{"formula": "monoclinic Ga₂S₂Te", "sg": "Cc", "case": "[100] axis strained uniaxially by -3%", "xc": "PET-MAD-S 1.6 (machine-learned potential)", "volume [Å³/atom]": 25}
{"formula": "cubic RuPt", "sg": "Pm3̄m", "xc": "WC", "volume [Å³/atom]": 15}
{"formula": "tetragonal Ti₄ZrN₄", "sg": "I4/m", "xc": "r2SCAN", "elastic modulus C33 [GPa]": 454.6, "elastic modulus C44 [GPa]": 129.2, "polycrystalline Poisson's ratio ν (Hill average)": 0.258, "polycrystalline P-wave velocity [km/s]": 8.712, "isotropic aggregate V_S [km/s]": 4.976, "elastic Debye temperature θ_D [K]": 739.0}
{"formula": "trigonal Y₂PdAl₆", "sg": "P3̄m1", "xc": "HSE06", "DOS near E_F (about ±0.2 eV) [states/eV per atom]": 0.370}
{"formula": "pyrochlore Lu₂V₂O₇", "sg": "Fd3̄m", "case": "[110] axis strained uniaxially by -1.2%", "xc": "r2SCAN", "net magnetization [μB per atom]": 0.2, "measured": "Lu2V2O7 (Fd-3m): net moment 0.176 μB/atom (at 5 K, by magnetisation measurements, on a polycrystal)"}
{"formula": "trigonal TiNi₂Al₃", "sg": "P3̄m1", "case": "cell parameters taken from CoNi₂Al₃", "xc": "HSE03", "DOS near E_F (about ±0.2 eV) [states/eV per atom]": 0.397}
{"formula": "tetragonal Hg₂GeSiAs₄", "sg": "I4̄2m", "xc": "LDA", "lowest zone-centre optic mode frequency (negative when imaginary) [cm⁻¹]": 20.21}
{"formula": "rhombohedral Au₂Cu₂SnSb", "sg": "R3m", "xc": "PET-OMAD-S (machine-learned potential)", "lowest zone-centre optic mode frequency (negative when imaginary) [cm⁻¹]": 42.47}
{"formula": "cubic MgHf₃C₄", "sg": "Pm3̄m", "xc": "HISS", "DOS near E_F (about ±0.2 eV) [states/eV per atom]": 0.374}
{"formula": "trigonal Ni₂In₃", "sg": "P3̄m1", "xc": "LDA (VWN)", "DOS near E_F (about ±0.2 eV) [states/eV per atom]": 0.338}
{"formula": "orthorhombic ZrMoTe₄", "sg": "Pmmn", "xc": "r²SCAN+rVV10", "formation enthalpy [eV/atom]": -0.5}
{"formula": "alpha-carbon tetrafluoride", "sg": "C2/c", "case": "pressurized to 2 GPa", "xc": "HSE06+D3", "remark": "doubtful: the pseudopotential, basis or grid may have caused an error", "cell parameter a [Å]": 8.121, "lattice parameter b [Å]": 4.048, "unit-cell parameter c [Å]": 7.874, "mass density [g cm⁻³]": 2.577, "dilatation ΔV/V [%]": -15.50, "measured": "CF4 (C2/c): a = 8.435, b = 4.32, c = 8.48 Å (diffraction, on the paper's own axes)"}
{"formula": "monoclinic Cu₂ZnSnSeTe₃", "sg": "Cm", "xc": "r2SCAN", "remark": "without LO-TO splitting", "highest phonon wavenumber at q = 0 (without LO–TO splitting) [cm⁻¹]": 203}
{"formula": "tetragonal Co₂PtPdSi₂", "sg": "P4mm", "xc": "vdW-DF-cx", "DOS near E_F (about ±0.2 eV) [states/eV per atom]": 0.775}
{"formula": "beta-Ga2O3", "sg": "C2/m", "case": "-4.5% biaxial strain in the (001) plane, other dimensions held", "xc": "PBEsol", "theoretical E_g [eV]": 2.9, "measured": "unstrained Ga2O3 (C2/m): band gap 4.85 eV (300 K)"}
{"formula": "Heusler TiCo₂Si", "xc": "PBEsol", "volume [Å³/atom]": 11}
{"formula": "InAlP2", "sg": "I-42d", "case": "+1.5% biaxial strain in the (001) plane", "xc": "r2SCAN", "theoretical E_g [eV]": 1.8, "measured": "In0.5Al0.5P (zincblende random alloy, F-43m): smallest direct gap 2.6 eV (film, low-temperature optical absorption)"}
{"formula": "tetragonal V₃B₂", "sg": "P4/mbm", "xc": "MS1", "formation enthalpy [eV/atom]": -0.7, "measured": "formation enthalpy -303.76 kJ/mol (298 K)"}
{"formula": "tetragonal CoRuPd₂Si₂", "sg": "P4̄m2", "xc": "AM05", "remark": "doubtful: it includes the strain energy of another functional's geometry", "energy relative to the composition-weighted average of CoPdSi and RuPdSi in their P4/nmm forms [meV per atom]": -7.750}
{"formula": "tetragonal Fe₈Ga", "sg": "I4/mmm", "xc": "PBEsol", "remark": "without LO-TO splitting", "highest phonon wavenumber at q = 0 (without LO–TO splitting) [cm⁻¹]": 316}
{"formula": "monoclinic CoInSi", "sg": "P2₁/m", "case": "under biaxial strain of +2% in the (010) plane", "xc": "r2SCAN", "lowest zone-centre optic mode frequency (negative when imaginary) [cm⁻¹]": 106.2}
{"formula": "MnRh2Al", "sg": "Fm-3m", "xc": "r²SCAN+SOC", "DOS near E_F (about ±0.2 eV) [states/eV per atom]": 0.578, "maximum atom-resolved spin moment [μ_B]": 3.803, "magnitude of the largest atomic orbital magnetic moment [μ_B]": 0.015}
{"formula": "orthorhombic InAl₂As₃", "sg": "Imm2", "case": "pressurized to 4 GPa", "xc": "PBEsol0", "theoretical minimum direct band gap [eV]": 2.696}
{"formula": "trigonal BeZn₃Te₄", "sg": "P3m1", "xc": "PBEsol", "formation enthalpy [eV/atom]": -0.4}